First-principles data

PBEsol gives SrCdWMoO8 (I-4) a bulk modulus of 84 GPa.
r²SCAN+D3(BJ)-ATM gives anticotunnite dilithium oxide (-1.2% biaxial strain parallel to (001)) (remark: without LO-TO splitting) a highest Γ-point phonon frequency of 707 cm-1. Experiment gives unstrained Li2O (antifluorite, Fm-3m) a highest zone-centre phonon of 520 cm⁻¹ (powder, Raman spectroscopy).
r²SCAN+SOC gives rhombohedral GePb5C2 (R3m) an enthalpy of formation of 0.8 eV/atom.
HSE06 predicts that L21 MnPd2In has a density of states N(E) averaged over approximately E_F ± 0.2 eV of 0.338 states/eV per atom, a DOS spin polarization near E_F of -12.61 % and a maximum local spin moment of 4.531 Bohr magnetons. Measurements on it find an ordered moment of 4.3 μB (cubic, for Mn, 4.2 K).
rVV10 predicts that monoclinic CdHg3O4 (cadmium mercury oxide) (Pm) (+1% biaxial strain parallel to (010)) has a total energy per atom referenced to zero strain of 1.210 meV/atom and an avg. in-plane stress (+ = tension) of 1.157 GPa.
HISS predicts that NiAlSb (F-43m) (remark: without LO-TO splitting) has a highest Γ-point phonon frequency of 244 cm-1.
PBEsol gives tetragonal Si2CGe (P-4m2) (-1.5% [100] uniaxial strain, lateral dimensions fixed) (remark: without LO-TO splitting) a highest Γ-point phonon frequency of 646 cm-1.
optB88-vdW predicts that cubic Cs2KAlCl6 (cesium potassium aluminum chloride) (Fm-3m) has a mean atomic volume of 30 Å^3/atom.
r²SCAN+rVV10 predicts that orthorhombic ScSO (Cmce) has a mean atomic volume of 14 Å^3/atom.
PBEsol gives Rb2HfBr4I2 (C2/m) (-2.4% uniaxial strain along [010]) a calculated E_g (direct) of 2.761 eV.
PET-OMAD-S (machine-learned potential) predicts that trigonal HfWTiN3 (hafnium tungsten titanium nitride) (P-3m1) has an enthalpy of formation of -1.3 eV/atom.
HSE06 gives orthorhombic GaAl4PAs4 (Imm2) (pressure: 3 GPa) a mean atomic volume of 22 Å^3/atom.
HSE06 predicts that monoclinic Li2GaRhO4 (lithium gallium rhodium oxide) (P2/m) has a calculated E_g (direct) of 3.564 eV, a hole effective mass (harmonic mean over directions) of 1.911 m0, a G_VRH of 72.45 GPa, a Young's modulus E in the Hill approximation of 185.3 GPa, a ν_H of 0.279 and a longitudinal sound velocity v_l (polycrystalline) of 6.414 km/s.
r2SCAN predicts that Cu3Au-type TiIr3 (+1% biaxial strain parallel to (001)) has a calculated bandgap energy of 0.0 eV.
r2SCAN predicts that rhombohedral intermetallic Zr3Mg2 (R-3m) has a mean atomic volume of 22 Å^3/atom.
rev-vdW-DF2 gives orthorhombic intermetallic Ti2Rh2Co3Ni (Fmmm) (+1.2% uniaxial strain parallel to [001]) a density of states N(E) averaged over approximately E_F ± 0.2 eV of 1.149 states/eV per atom.
PET-OMat-S (machine-learned potential) gives ZnHfN2 (I-42d) a G_VRH of 46.55 GPa, a Young's modulus E in the Hill approximation of 125.5 GPa, an elastic tensor component C11 of 167.4 GPa, an elastic tensor component C12 of 112.2 GPa, an elastic tensor component C13 of 120.0 GPa and an elastic tensor component C33 of 202.5 GPa.
r2SCAN predicts that BiTaSe4 (I41/a) (remark: without LO-TO splitting) has a highest Γ-point phonon frequency of 258 cm-1.
r2SCAN predicts that rhombohedral Hg4S3Se (R3m) has a theoretical density of 7.546 g/cm3, an average distance from each atom to its closest neighbor of 2.577 Å, an a of 4.234 Å, a unit-cell parameter c of 41.56 Å and an average distance from the Hg site to its 4 nearest neighbors of 2.595 Å.
PBEsol gives monoclinic BaSrMo2O8 (barium strontium molybdenum oxide) (Pm) (remark: doubtful) a hole effective mass (harmonic mean over directions) of 3.092 m0.
PBEsol gives tetragonal MgCa4O5 (magnesium calcium oxide) (I4/m) a hole effective mass (harmonic mean over directions) of 0.841 m0, a G_VRH of 82.77 GPa, a Young's modulus E in the Hill approximation of 201.9 GPa, an elastic tensor component C11 of 233.0 GPa and an elastic tensor component C12 of 67.29 GPa.
PBEsol predicts that rhombohedral InGa3AsSb3 (R3m) (-3% biaxial strain parallel to (0001)) has a wavenumber of the lowest-lying optical phonon at the Brillouin zone centre (negative if imaginary) of 28.49 cm-1.
PBEsol gives tetragonal GaAl2As2Sb (I-4m2) (+1.5% uniaxial strain parallel to [100]) a wavenumber of the lowest-lying optical phonon at the Brillouin zone centre (negative if imaginary) of 64.40 cm-1, an average lattice thermal conductivity at room temperature of 27.22 W/m-K, an in-plane (⊥ c) lattice thermal conductivity at room temperature of 29.81 W/m-K and a lattice thermal conductivity (κ_xx + κ_yy + κ_zz)/3 at room temperature with one isotope per element of 27.59 W/m-K.
PBEsol predicts that KLaSi2O6 (Fm-3m) has a low-frequency dielectric constant of 23.
PET-MAD-S 1.6 (machine-learned potential) gives monoclinic Ba2SrSnSe3S (Pm) (remark: without LO-TO splitting) a highest Γ-point phonon frequency of 204 cm-1.
r2SCAN predicts that orthorhombic MgCd3Te4 (magnesium cadmium telluride) (Amm2) has a theoretical density of 5.188 g/cm3, an average distance from each atom to its closest neighbor of 2.820 Å, an a of 4.626 Å, a b of 9.241 Å, a unit-cell parameter c of 13.05 Å and an average distance between Cd and its 4 nearest neighbours of 2.839 Å.
MS-PBEl gives orthorhombic intermetallic Pt4AgTi3Cu2 (Pmmm) (remark: doubtful: it includes the strain energy of another functional's geometry) an enthalpy of formation of -0.6 eV/atom.
r2SCAN predicts that orthorhombic SnHfO4 (tin hafnium oxide) (Pmmm) has a mean atomic volume of 12 Å^3/atom.
HSE06 predicts that trigonal NbMo7C4 (niobium molybdenum carbide) (P3m1) has a density of states N(E) averaged over approximately E_F ± 0.4 eV of 0.343 states/eV per atom and a ΔE_mix vs. P-3m1 Mo2C and P-3m1 Nb2C of -20.18 meV/atom.
r²SCAN+D3(BJ) predicts that trigonal Al2SeS (P3m1) has a wavenumber of the lowest-lying optical phonon at the Brillouin zone centre (negative if imaginary) of 23.17 cm-1.
PBEsol predicts that monoclinic AlIn3Ga2As2P4 (C2) has a conduction-band effective mass of 0.07 m0.
r2SCAN predicts that tetragonal LiZn2GaO4 (lithium zinc gallium oxide) (I-42m) has a calculated bandgap energy of 2.3 eV.